Ni3Te (#139) was studied in r²SCAN, where its mean atomic volume equals 16.4 Å³ per atom.
Within LDA, Pt3Pd3GeSb2 (#189) is found to have a magnetization M of 0.00 μB per atom.
TlTaO3 (R3m) was studied in r²SCAN, where its magnetization M equals 0.00 μB per atom.
Ni26Bi15S16 (P1) was studied in r²SCAN+rVV10, where its E_f equals -0.30 eV/atom.
a (112)-oriented NiLaGe surface (#109) was studied in r²SCAN (remark: on the Ni side of (112), nearest to Ni), where its r²SCAN co-adsorption energy of adjacent CH4 fragments equals -0.45 eV.
Within r²SCAN, LiSi8As3 (#11) is found to have an elastic shear modulus of 35 GPa and an E of 85 GPa.
Sr6PbGeO2 (Cmcm) was studied in r²SCAN, where its E_f equals -1.63 eV/atom.
Within the study of a defect in HSE06 (with r²SCAN+rVV10's lattice and size correction), F substituting for O (FO) in SeO3 (#148) is found to have a HSE06 dopant donor ionization energy EC − ED of 1.40 eV, a HSE06 defect acceptor level above the VBM of 3.26 eV and a HSE06 energy separation between the deepest defect level and the nearest band edge of 1.40 eV.
Cu2KRbTe2 (#164) was studied in HISS, where its band gap calculated with HISS equals 1.93 eV and its offset of the lowest direct gap above the band gap calculated with HISS equals 0.00 eV.
Nb5As2Se2 (#12) was studied in r²SCAN, where its mass per unit volume equals 7.53 g/cm³, its decomposition energy (negative if stable) equals 28 meV atom⁻¹, its E_coh equals 5.54 eV/atom and its DOS(EF) equals 0.48 per eV per atom.
Within r²SCAN, ZnAl (P-6m2) is found to have an elastic shear modulus of 17 GPa and an E of 47 GPa.
Sn4InSb (#166) was studied in r²SCAN, where its E_f equals 0.05 eV/atom.
alpha-Sr3P2O8 was studied in HSE06 (remark: without LO-TO splitting), where its highest Γ-point phonon frequency equals 1089 cm-1. Experimentally, it has a highest zone-centre phonon of 1071 cm⁻¹ (powder, Raman).
Within r²SCAN, LaGe2 (#63) is found to have a mass per unit volume of 6.30 g/cm³, a decomposition energy (negative if stable) of 116 meV atom⁻¹, an E_coh of 4.54 eV/atom and a DOS(EF) of 0.50 per eV per atom. As measured, LaGe2 (α-ThSi2 type, I41/amd) has a density of 7.059 g/cm³ (pycnometric).
MoTaN (#129) was studied in r²SCAN, where its mass per unit volume equals 13.06 g/cm³, its decomposition energy (negative if stable) equals 19 meV atom⁻¹, its E_coh equals 7.01 eV/atom and its DOS(EF) equals 0.23 per eV per atom.
The (10-11) surface of La2Mn2Ni15 (R-3m) was studied in r²SCAN, where its r²SCAN ΔE_ads(O) equals -1.19 eV.
LuTa4Re3Os2 (P4/mmm) was studied in r²SCAN, where its magnetization M equals 0.00 μB per atom.
Within r²SCAN, CdLi2GeS4 (#82) is found to have a self-trapping energy for holes of 0.22 eV and a self-trapped hole level depth of 1.12 eV.
The (010) surface of TlIn7P8 (Fmm2) was studied in the study of adsorption in HSE06 (starting from r²SCAN+rVV10's structures) (remark: on one of two sides that nearly tie), where its HSE06 ΔE_ads(O) equals 0.99 eV, its HSE06 ΔE_ads(S) equals -0.05 eV and its E_ads(O) − E_ads(S) (HSE06) equals 1.04 eV.
a (40-1)-oriented NbOI3 surface (#5) was studied in r²SCAN+rVV10, where its surface energy σ equals 0.16 J m⁻².
Within r²SCAN+rVV10, SbAsI6 (#146) is found to have a mass per unit volume of 5.08 g/cm³, a decomposition energy (negative if stable) of 5 meV atom⁻¹ and an E_coh of 2.10 eV/atom.
Within r²SCAN+U+rVV10, the (10-1) surface of VO2F (P21/c) is found to have a surface energy σ of 0.46 J m⁻².
Within r²SCAN+rVV10, TlTbS2 (R-3m) (remark: 4f moments left out) is found to have a magnetization M of 0.00 μB per atom.
The (111) surface of TiVB3 (Cmcm) was studied in r²SCAN, where its electron work function equals 4.41 eV.
Within r²SCAN, a (111)-oriented SnHfO4 surface (#18) is found to have a surface energy σ of 1.50 J m⁻².
Within r²SCAN, Ga5TlPt6 (#189) is found to have an E_f of -0.61 eV/atom.
Within r²SCAN+rVV10, the (21-30) surface of Na2Cd (P63/mmc) is found to have an electron work function of 2.60 eV.
a (112)-oriented Ba5Ge3O surface (#130) was studied in r²SCAN (remark: on (112), N next to Ba, H to O), where its r²SCAN co-adsorption energy of adjacent NH3 fragments equals -0.49 eV.
Within r²SCAN, Hf2Ca2N3 (#166) is found to have an E_f of -1.54 eV/atom.
Within r²SCAN, double perovskite MoNiBa2O6 is found to have an E_f of -2.52 eV/atom.
Cd14GeSe16 (#121) was studied in r²SCAN+rVV10, where its E_f equals -0.64 eV/atom.
a (101)-oriented InLa3Te2 surface (#63) was studied in r²SCAN+rVV10, where its electron work function equals 3.04 eV.